Within PBEsol, Li2Cu2TeO6 (C2/m) is found to have a volume per atom of 10.8 Å³ per atom.
triclinic AlCu (P-1) (uniaxial [001] strain of +2%) was studied in PBE, where its volume per atom equals 14.3 Å³ per atom. Experiment gives unstrained AlCu (C2/m) a volume of 14.03 Å³/atom (diffraction).
rhombohedral Ga3B2As5 (R3m) was studied in PBEsol, where its volume per atom equals 18.9 Å³ per atom.
monoclinic Pb3Se2Te (C2/m) (Immm ordering) was studied in MACE-MPA-0 (machine-learned potential), where its volume per atom equals 32.0 Å³ per atom.
KLaTi2O6 (I-42m) (+1% uniaxial strain along [001]) was studied in PBEsol, where its volume per atom equals 11.8 Å³ per atom.
orthorhombic ZnHgSSe (Pmm2) ((001)-plane biaxial strain: +1.5%) was studied in r2SCAN, where its volume per atom equals 24.5 Å³ per atom.
Within PET-MAD-S 1.6 (machine-learned potential), CuAu-I Al0.5Ga0.5As is found to have a volume per atom of 22.9 Å³ per atom.
trigonal ordered In0.5Al0.5Bi (P3m1) was studied in PET-OMAD-S (machine-learned potential), where its volume per atom equals 34.9 Å³ per atom.
Hf2V2Pd4Si7 (I4/mmm) was studied in PBE, where its volume per atom equals 15.1 Å³ per atom.
Within WC, B2 YAg is found to have a volume per atom of 22.8 Å³ per atom. In the lab, it shows a volume of 23.70 Å³/atom (diffraction).
Within r2SCAN, cubic ordered In0.75Ga0.25As (P-43m) is found to have a volume per atom of 26.9 Å³ per atom.
Within Stillinger-Weber (force field), trigonal CdZn2SSe2 (P3m1) (pressurized to 1.5 GPa) is found to have a volume per atom of 23.0 Å³ per atom.
ZrTiSe4 (I-4m2) was studied in PET-OMat-S (machine-learned potential), where its volume per atom equals 25.5 Å³ per atom. When ZrTiSe4 (P2/m) is measured, the volume is 23.13 Å³/atom (diffraction).
Within SevenNet-l3i5 (machine-learned potential), SnSi4Ge5 (Cm) (+1.5% uniaxial strain along [001]) is found to have a volume per atom of 23.3 Å³ per atom.
Within PBEsol, trigonal NbSi7C8 (P3m1) is found to have a volume per atom of 10.8 Å³ per atom.
Within r2SCAN, cubic NbO (Pm-3m) ((001)-plane biaxial strain: -2%) is found to have a volume per atom of 12.1 Å³ per atom. Measurements on unstrained NbO (Pm-3m) find a volume of 12.44 Å³/atom (diffraction).
trigonal K2Bi2Ni2O7 (P-3m1) was studied in PBE+U, where its volume per atom equals 19.3 Å³ per atom.
Within LDA, face-centered cubic Ir (remark: doubtful) is found to have a volume per atom of 14.0 Å³ per atom. Measurements on Ir (Fm-3m) find a volume of 14.15 Å³/atom (diffraction).
trigonal Sc2GeSb2S7 (P-3m1) was studied in rev-vdW-DF2, where its volume per atom equals 22.4 Å³ per atom.
hexagonal Tl (P6_3/mmc) was studied in PBEsol, where its volume per atom equals 28.4 Å³ per atom. Experiment gives Tl (P63/mmc) a volume of 28.04 Å³/atom (5 K, diffraction).
monoclinic Pb4Zn2SeTe5 (Pm) ((010)-plane biaxial strain: -2.4%) was studied in PET-MAD-S 1.6 (machine-learned potential), where its volume per atom equals 32.5 Å³ per atom.
hcp Ni was studied in PBEsol, where its volume per atom equals 10.4 Å³ per atom. In experiments on Ni (Fm-3m), the volume is 10.94 Å³/atom (diffraction).
Cd4TeSe3 (P-43m) was studied in PET-OMat-S (machine-learned potential), where its volume per atom equals 31.5 Å³ per atom.
rhombohedral NaLiTaNbO6 (R3) ((10-10)-plane biaxial strain: +1%) was studied in PET-OMAD-S (machine-learned potential), where its volume per atom equals 11.5 Å³ per atom.
rhombohedral BaCo2AsPO8 (R3) ((0001)-plane biaxial strain: -1%) was studied in PBE, where its volume per atom equals 13.0 Å³ per atom.
Within PBEsol, CaCu5-type LaCo5 (P6/mmm) ((11-20)-plane biaxial strain: -0.8%) is found to have a volume per atom of 13.7 Å³ per atom. Measurements on unstrained LaCo5 (P6/mmm) find a volume of 14.96 Å³/atom (diffraction).
Within r2SCAN, ZrFe6Ge6 (P6/mmm) (-1.2% biaxial strain in the (11-20) plane) is found to have a volume per atom of 13.7 Å³ per atom. As measured, unstrained ZrFe6Ge6 (P6/mmm) has a volume of 13.59 Å³/atom (diffraction).
Within LDA, trigonal Al3B3N5P (P3m1) (pressurized to 2 GPa) is found to have a volume per atom of 9.2 Å³ per atom.
Within rigid-ion Morse (force field), tetragonal ordered Ge0.25Si0.75O2 (P-4m2) (pressurized to 9 GPa) is found to have a volume per atom of 16.8 Å³ per atom.
trigonal Cu2InScO4 (P-3m1) was studied in PET-OMat-S (machine-learned potential), where its volume per atom equals 13.6 Å³ per atom.
PbSb2Te4 (R-3m) (+1.5% biaxial strain in the (0001) plane) was studied in LDA, where its volume per atom equals 32.0 Å³ per atom.
hexagonal ErCo6Sn2Ge4 (P6/mmm) was studied in PBE, where its volume per atom equals 14.5 Å³ per atom.